Simulation summary

Task: estimate the DFT (r2SCAN) result for Nb2BeN (Cmcm).
Answer: magnetic moment 0.00 μB per atom

Q: What does DFT (r2SCAN) give for Th3Tc3Ga8 (Immm)?
A: The Fermi velocity is 2.74 10⁵ m/s.

Task: estimate the hybrid DFT (HSE06) result for Zn₂GeSe₄ (I4̄2m).
Answer: theoretical band gap 2.33 eV

Q: What does PBEsol, Reuss's bound at 300 K give for CsLiBrCl (P4/nmm)?
A: The Reuss bulk modulus at 300 K by PBEsol is 14.2 GPa.

Q: What does r²SCAN+rVV10 give for RbNa₂Nb₃O₉ (P6mm) (remark: without LO-TO splitting)?
A: The highest zone-center phonon is 846 cm⁻¹.

Task: estimate the linear response in PBEsol result for LaSn₂ (Cmmm).
Answer: electron-phonon coupling λ 0.52

Experiment gives PoO2 (Fm-3m) a volume of 14.93 Å³/atom (diffraction).
Task: estimate the r²SCAN+D4 result for PoO2 (P-3m1).
Answer: volume 15.9 Å³ per atom

Task: estimate the r²SCAN+rVV10 result for Sn₂TeSe (P2₁/m).
Answer: formation energy -0.36 eV per atom

Q: What does r²SCAN+rVV10 give for Li2TiTeO6 (R3)?
A: The highest vibration at Γ, without the longitudinal shift is 824 cm⁻¹, the strongest Raman line between 120 and 400 cm⁻¹ is 367 cm⁻¹, the scattering efficiency of the strongest Raman line between 120 and 400 cm⁻¹ is 245.6 10⁻⁹ per cm and steradian, the scattering efficiency of all the Raman lines between 120 and 400 cm⁻¹, longitudinal ones aside is 852.6 10⁻⁹ per cm and steradian and the share of the strongest Raman line between 120 and 400 cm⁻¹ in the spectrum's area is 16 %.

Task: estimate the DFT (r2SCAN) result for Th₇Ni₃ (P6₃mc).
Answer: density 11.54 g/cm³, energy above competing phases -3 meV/atom, cohesive energy 5.81 eV/atom and states at Fermi level 1.08 per eV per atom

Q: What does DFT (r2SCAN) give for Ag2ZnCl4 (I-42m)?
A: The electronic permittivity is 3.18.

Q: What does DFT (PBEsol) give for MgIr4 (I4/m)?
A: The magnetic moment is 0.00 μB per atom.

Experiment gives Sr3(PO4)2 (R-3m) a highest zone-centre phonon of 1071 cm⁻¹ (powder, Raman).
Task: estimate the r²SCAN+rVV10 result for palmierite-type Sr₃(PO₄)₂ (remark: without LO-TO splitting).
Answer: highest zone-center phonon 1073 cm⁻¹

Q: What does r²SCAN+rVV10 give for InCl (Fm3̄m)?
A: The theoretical least direct gap is 1.38 eV.

Q: What does r²SCAN+rVV10 give for Pt₂B (P6₃/mmc)?
A: The density is 17.55 g/cm³, the energy above competing phases is 83 meV/atom, the cohesive energy is 6.37 eV/atom and the states at Fermi level is 0.61 per eV per atom.

Q: What does DFT (r2SCAN) give for ScFePtGa₇ (I4mm)?
A: The formation energy is -0.40 eV per atom.

Q: What does r²SCAN+D4 give for PSBr (Pbcm)?
A: The density is 2.72 g/cm³ and the energy above competing phases is 35 meV/atom.

Q: What does anisotropic Eliashberg theory in PBEsol give for BeSb₂ (P3̄m1)?
A: The superconducting temperature by anisotropic Eliashberg theory is 0.0 K.

Task: estimate the a switching path (energies and Berry phases in r²SCAN+rVV10) result for CaBrCl (Pmn2₁).
Answer: ideal switching field 24.8 MV/cm

Q: What does DFT (r2SCAN) give for LiCdVO₄ (Cmcm)?
A: The electronic permittivity is 3.82, the lowest optical vibration is 98 cm⁻¹, the highest vibration at Γ, with the longitudinal shift is 938 cm⁻¹ and the frequency of Li in step with its own copies is 366 cm⁻¹.

Q: What does DFT (r2SCAN) give for Ca₃PbSn₂ (Cmcm)?
A: The magnetic moment is 0.00 μB per atom.

Task: estimate the phonons alone in r²SCAN, at 300 K result for CaPd₂As₂ (I4/mmm).
Answer: mean free path of electrons at 300 K in r2SCAN 5.6 nm

Task: estimate the DFT (r2SCAN) result for K3TbCl6 (R3).
Answer: largest coupling of a longitudinal thickness vibration 2.4 %, largest longitudinal piezoelectric strain coefficient 14.4 pC/N, largest longitudinal piezoelectric stress coefficient 0.15 C/m², largest transverse coefficient e31,f of a clamped film 0.11 C/m², largest longitudinal piezoelectric voltage coefficient 266.7 mV m/N and largest harvesting figure e31,f²/ε 0.2 GPa

Q: What does DFT (r2SCAN) give for triclinic Sn₂P₂O₇?
A: The theoretical Kane energy of the transition across the least direct gap is 0.00 eV.